DFT results

TlBH4 in P4/nmm | r2SCAN | atomic volume 12 Å3/atom
LiInSb in F-43m | r2SCAN | width of the spectral range with hyperbolic behavior 0.00 eV | C* (CIE L*C*h) 8 | perceptual lightness L* 84 | a* value 4 | b* -7 | lowest principal plasma energy 6.97 eV
K2Au3In in Pmma | r2SCAN | signed spin polarisation of the current (majority +, minority −) 0.0 % | smallest principal plasma frequency 2.21 eV | maximum directional plasma frequency ω_p,max 2.31 eV | product of bulk resistivity and electron mean free path 70.6 10⁻¹⁶ Ω m² | ρλ along the best axis 65.1 10⁻¹⁶ Ω m² | product of bulk resistivity and mean free path along the least favourable axis 82.0 10⁻¹⁶ Ω m²
TiRu3C in Pm-3m | r2SCAN | atomic volume 13 Å3/atom
CaCd2Sb2 in P-3m1 | HSE06 | computed bandgap energy 0.8 eV
CdPo in P42/mnm | r²SCAN with spin-orbit coupling | signed inversion gap at the r2SCAN level (positive if normal, negative if inverted) -0.65 eV
Sc2H3Cl2 in R-3m | r²SCAN+rVV10 | electronic DOS g(E_F) 0.429 per eV per atom
trigonal K2GeF6 | r²SCAN+rVV10 | atomic volume 14 Å3/atom; vs lab value: volume 14.13 Å³/atom (diffraction)